First-principles data

KF (Fm-3m) by HSE06 hybrid DFT => computed bandgap energy 8.4 eV; vs lab value: band gap 11.0 eV (NaCl structure, approximate value)
ordered Mg0.5Zn0.5O (R-3m), uniaxial strain ε = +0.8% along [1-100] by rigid-ion Morse (force field) => mean atomic volume 9 Å3/atom
β-elemental tin, +4.5% biaxial strain parallel to (001), zero out-of-plane strain by DFT (PBEsol) => DOS within ~0.2 eV of E_F 0.530 states/eV per atom, mean magnitude of the group velocity on the Fermi surface 12.21 10⁵ m/s, unscreened plasma energy averaged over polarisation directions 8.947 eV, in-plane Drude plasma frequency 9.286 eV, intraband plasma energy for polarisation parallel to the c axis 8.228 eV, direction-averaged ρλ 8.151 10⁻¹⁶ Ω m²
hcp hafnium metal (P63/mmc) by DFT (PBEsol) => c-axis resistivity due to electron-phonon scattering at 300 K 28.11 μΩ·cm, electron MFP at 300 K 5.061 nm; vs lab value: resistivity 32.7 μΩ cm (hexagonal, single crystal, along c, 273 K)
c-boron nitride by DFT (PBEsol) => cell length a 3.607 Å, calculated density 3.511 g cm⁻³, average distance from each atom to its closest neighbor 1.562 Å, mean B–neighbor distance (4 nearest neighbors) 1.562 Å; vs lab value: a = 3.615 Å (zinc blende, high-pressure form), density 3480 kg/m³ (cubic (β))
Ru2Al3 (I4/mmm) by PET-OMAD-S (machine-learned potential) => elastic stiffness c44 109.2 GPa, Poisson's ratio from the Hill-averaged bulk and shear moduli 0.271, isotropic aggregate V_P 6.628 km/s, polycrystalline transverse sound velocity 3.715 km/s, Debye temperature (elastic) 517.9 K
fluorite-type mercury(II) fluoride, constrained to the CdF2 lattice by GW (G₀W₀@PBE) => computed direct gap E_g,dir 2.829 eV
bcc strontium by PET-OMAD-S (machine-learned potential) => G_VRH 8.05 GPa, modulus of elasticity (Hill average) 19.63 GPa, elastic stiffness c11 15.67 GPa, elastic stiffness c12 9.59 GPa, elastic stiffness c44 15.09 GPa, Poisson's ratio from the Hill-averaged bulk and shear moduli 0.218; vs lab value: Sr (Fm-3m): shear modulus 6.03 GPa, Young's modulus 15.7 GPa; Sr (fcc, Fm-3m): Poisson's ratio 0.28 (polycrystal, derived from measured elastic moduli)
NaP3 (R-3m) by DFT (PBEsol) => mean atomic volume 30 Å3/atom
TaW (P4/mmm), m/n superlattice, m = 3, n = 3 by DFT (PBEsol) => e-ph resistivity at 300 K (I ∥ ab) 8.139 μΩ·cm, c-axis resistivity due to electron-phonon scattering at 300 K 12.25 μΩ·cm, electron-phonon coupling parameter 0.473, electron MFP at 300 K 9.333 nm
rhombohedral elemental antimony, -2% biaxial strain parallel to (0001) by r2SCAN meta-GGA => unscreened plasma energy averaged over polarisation directions 2.461 eV, in-plane Drude plasma frequency 2.506 eV, intraband plasma energy for polarisation parallel to the c axis 2.369 eV, direction-averaged ρλ 60.56 10⁻¹⁶ Ω m², ab-plane ρ × λ 62.48 10⁻¹⁶ Ω m², product of resistivity and electron mean free path along the c direction 57.04 10⁻¹⁶ Ω m²
CsRb3F4 (Pm-3m) by PET-OMAD-S (machine-learned potential) => G_VRH 13.50 GPa, modulus of elasticity (Hill average) 34.67 GPa, max. Γ phonon freq. (computed cell) 185.6 cm^-1, ΔE_mix vs. Fm-3m CsF and Fm-3m RbF 10.33 meV/atom, Poisson's ratio from the Hill-averaged bulk and shear moduli 0.284, isotropic aggregate V_P 3.285 km/s
wurtzite carborundum by GW (G₀W₀@PBE) => computed bandgap energy 3.1 eV; vs lab value: band gap 3.3 eV (2H)
calcium metagermanate (R-3c) by HSE06@PBE => computed bandgap energy 4.6 eV
c-boron monoarsenide by PBE+D3(BJ) => directional harmonic mean hole mass ⟨1/m_h*⟩⁻¹ 0.236 m_0
HfNiSi (F-43m) by DFT-LDA => directional harmonic mean hole mass ⟨1/m_h*⟩⁻¹ 0.744 m_0, G_VRH 98.92 GPa, modulus of elasticity (Hill average) 250.4 GPa, elastic stiffness c11 312.2 GPa, elastic stiffness c12 111.1 GPa
PtCoO2 (R-3m) by DFT (PBEsol) (remark: doubtful) => e-ph resistivity at 300 K (I ∥ ab) 2.611 μΩ·cm, c-axis resistivity due to electron-phonon scattering at 300 K 2329 μΩ·cm, electron-phonon coupling parameter 0.064, electron MFP at 300 K 52.92 nm; vs lab value: resistivity 1.8 μΩ cm (delafossite 3R, single crystal, in the basal plane, 295 K, electrical transport), resistivity 1.82 μΩ cm (in the basal plane, 295 K, ion-beam-patterned bars)
yttrium monotelluride (P-6m2) by DFT (PBEsol) => ab-plane ρ × λ 11.92 10⁻¹⁶ Ω m², product of resistivity and electron mean free path along the c direction 15.39 10⁻¹⁶ Ω m²
TaW2 (I4/mmm) by PET-OMAD-S (machine-learned potential) => mean atomic volume 16 Å3/atom
ordered Si0.5Ge0.5 (P-3m1), +1% biaxial strain parallel to (0001) by DFT-LDA => computed bandgap energy 0.0 eV; vs lab value: Si0.5Ge0.5 (alloy, amorphous): optical gap 1.43 eV (film, hydrogenated a-Si,Ge:H, about 50 at.% Ge, magnetron sputtered, Tauc plot)
NbRu2Al (Fm-3m), at 3 GPa by DFT (PBEsol) (remark: without LO-TO splitting) => highest-frequency Γ mode without LO–TO splitting 315 cm^-1
WMoIrPt (Pmm2), on the lattice of WMoIrCu by DFT (PBE) => DOS within ~0.2 eV of E_F 0.503 states/eV per atom, mean magnitude of the group velocity on the Fermi surface 5.329 10⁵ m/s
Cs3BrCl2 (P-3m1) by PET-OMAD-S (machine-learned potential) => K_0 17 GPa
WHfC2 (P-6m2) by PET-MAD-S 1.6 (machine-learned potential) => heat of formation -0.4 eV/atom